Calculations on AgAlTe2 (I-42d, no. 122) with r²SCAN+rVV10 yield a volume of 30.2 Å³ per atom. Experiment gives it a volume of 29.31 Å³/atom (diffraction).